When MgLa4Ga (P4/mmm, #123) is calculated with DFT-PBEsol, the volume per atom is 29.4 Å³/atom.
We ran DFT-PBEsol on Mg2AgPd2Sn (C2/m, #12) and found that its volume per atom is 16.8 Å³/atom.
When Mn2Ge (P6_3/mmc, #194) ((0001) biaxial strain, ε = +0.5%) is calculated with DFT (LDA), the total magnetic moment per atom is 1.72 Bohr magnetons per atom.
We ran r2SCAN-L on Hf2ZrTiN4 (Cmmm) and found that its calculated energy band gap is 0.00 eV.
We ran DFT-HSE06 on SrCoAl6 (P4/mmm, #123) and found that its formation energy from the elements is -0.21 eV atom⁻¹.
When La2YCu3O6 (C2/m, #12) is calculated with DFT-PBEsol, the relative permittivity εr (electronic contribution, averaged over directions) is 5.012 and the long-wavelength index of refraction (isotropic average) is 2.239.
When Al8As3N5 (I-4m2, #119) is calculated with DFT-r2SCAN, the formation energy from the elements is -0.81 eV atom⁻¹.
When BaZnAuGa2 (Imm2, #44) (at the lattice parameters of BaMgAuGa2) is calculated with DFT-r2SCAN, the calculated energy band gap is 0.00 eV.
When LiO (dilithium peroxide) (P4_2/mnm, #136) (uniaxial strain ε = -0.8% along [100]) is calculated with BLYP, the calculated energy band gap is 2.98 eV. Experimentally, unstrained LiO (P63/mmc) has an optical gap of 3.0 eV (powder, 295 K, UV/Vis diffuse reflectance).
We ran DFT-PBEsol on Cd3Mg3S2Se4 (P3m1) and found that its θD from elastic constants is 216.2 K.
We ran DFT-r2SCAN on Mg2CdZn2Se5 (R3m, #160) ((0001) biaxial strain, ε = +1.5%) and found that its εs is 8.8.
We ran DFT-PBEsol on KAgCu2Br4 (I222) and found that its lowest zone-centre optic mode frequency (negative when imaginary) is 28.63 cm⁻¹, its relative permittivity εr (electronic contribution, averaged over directions) is 4.253 and its long-wavelength index of refraction (isotropic average) is 2.062.